First-principles data

Ca₂MoN₄Sr in Pmn2₁ by PBEsol => calculated minimum direct energy gap 2.675 eV
C₅H₄N₂O₃S₂ in P-1, P = 2 GPa by HSE06+D3 => mean atomic volume 10.1 A^3/atom; vs experimental value: C5H4N2O3S2 (P-1) at ambient pressure: volume = 11.38 Å³/atom (293 K, diffraction)
Al₂CoPd₆ in Fmmm by MACE-MPA-0 (machine-learned potential) (remark: not the ground state) => mean atomic volume 14.6 A^3/atom
Mg₃S₂SeTeZn in Pmm2, ordered Pmm2 structure with 29% unlike-atom pairs by r2SCAN => E_rel (reference: Pmm2 ordering, 57% unlike pairs) -3.541 meV per atom
Co₂Ta in Fd-3m, P = 12 GPa by PBEsol => DOS within ~0.2 eV of EF 1.380 states/eV per atom, spin polarization P close to the Fermi level -10.81 %, largest single-site spin moment (m_max) 0.239 Bohr magnetons
CO₂ in Pnma, P = 4 GPa by TPSSh => calculated minimum direct energy gap 8.286 eV
Sn3Se4 in C2/m, -1% biaxial strain in the (001) plane by MACE-MPA-0 (machine-learned potential) => strain energy Es 0.921 meV per atom, ⟨σ∥⟩ (tension positive) -0.502 GPa
CGaTa₂ MAX phase in P6₃/mmc, P = 4 GPa by SG4 => mean atomic volume 13.8 A^3/atom
Mo2Re2S7Se in P3m1 by rev-vdW-DF2 => DOS within ~0.4 eV of EF 0.486 states/eV per atom
Ag₂Rh₃ in R-3m, cell parameters taken from Rh₃Pd₂ by PBEsol => DOS within ~0.2 eV of EF 1.057 states/eV per atom
ScZr2Ag3Al3 in Amm2 by HSE06 => calculated bandgap energy 0.00 eV
CPd₂ in I4/mcm by PET-MAD-S 1.6 (machine-learned potential) => formation enthalpy 0.86 eV per atom
rock-salt GaP by HSE06 => B0 102 GPa; vs experimental value: GaP (cubic, F-43m): bulk modulus = 89 GPa
C₇H₈Se in P2₁ by rVV10 => effective mass of electrons 1.52 mₑ
Ba₂HgO₄Sr in P2/m by r2SCAN (remark: doubtful) => mh* (harmonic average over directions) 0.932 mₑ
Cl₄Os in Cmmm by BEEF-vdW => calculated bandgap energy 0.71 eV
AuCd₂Pd₅ in I4/mmm by SevenNet-l3i5 (machine-learned potential) => mean atomic volume 16.8 A^3/atom
BaO₆ScSrTi in F-43m by r2SCAN => DOS within ~0.2 eV of EF 0.600 states/eV per atom, shear modulus (VRH average) 88.22 GPa, polycrystalline Young's modulus (Hill) 222.5 GPa, second-order elastic constant C11 290.9 GPa, second-order elastic constant C12 87.29 GPa, second-order elastic constant C44 80.18 GPa
Ni5PbSi in P4/mmm by TM => DOS within ~0.2 eV of EF 0.250 states/eV per atom
AgGaLa₂ in Fm-3m by PET-OMAD-S (machine-learned potential) => shear modulus (VRH average) 6.57 GPa, polycrystalline Young's modulus (Hill) 18.93 GPa, second-order elastic constant C11 54.70 GPa, second-order elastic constant C12 53.32 GPa, second-order elastic constant C44 18.69 GPa, Poisson's ratio from the Hill-averaged bulk and shear moduli 0.441
AlC₃Ge₂NSi in Pm by HISS+SOC => calculated minimum direct energy gap 4.622 eV, mh* (harmonic average over directions) 0.523 mₑ
C₄HfWZr₂ in R-3m by PET-MAD-S 1.6 (machine-learned potential) => shear modulus (VRH average) 158.3 GPa, polycrystalline Young's modulus (Hill) 387.4 GPa, second-order elastic constant C11 440.9 GPa, second-order elastic constant C12 129.5 GPa, second-order elastic constant C13 138.1 GPa, second-order elastic constant C33 410.6 GPa
Al₅AuMoTa in Pmm2 by HSE06 => Debye temperature from elastic wave velocities 453.1 K
CSe2 in P42/mnm, +0.75% shear strain between [110] and [001] by HSE06+D3 => calculated bandgap energy 3.26 eV
Cu₂S₃Ti in Cc by PET-OMAD-S (machine-learned potential) => B0 81 GPa
Zr6W in R-3 by vdW-DF2 => DOS within ~0.2 eV of EF 1.264 states/eV per atom
Br₆GeSr in Fm-3m by HSE06 => formation enthalpy -1.04 eV per atom
TiVIr6 in P-6m2, at 5 GPa by r2SCAN => relative change in volume ΔV/V0 -1.456 %
At₂Hg in I-42d by HISS => calculated minimum direct energy gap 1.897 eV, mh* (harmonic average over directions) 0.461 mₑ, shear modulus (VRH average) 4.20 GPa, polycrystalline Young's modulus (Hill) 10.36 GPa, second-order elastic constant C11 9.26 GPa, second-order elastic constant C12 2.73 GPa
ordered Zr₀.₅Ti₀.₅N in C2 by HSE06 => DOS within ~0.4 eV of EF 0.333 states/eV per atom
IrC6N6H3 in P-31m by PET-OMat-S (machine-learned potential) => second-order elastic constant C44 63.97 GPa, Poisson's ratio from the Hill-averaged bulk and shear moduli 0.314, longitudinal wave velocity of the polycrystalline aggregate 5.526 km s⁻¹, transverse acoustic velocity vT in polycrystalline form 2.876 km s⁻¹, Debye temperature from elastic wave velocities 396.1 K
B₂Co₂La in I4/mmm by PET-OMat-S (machine-learned potential) => formation enthalpy -0.48 eV per atom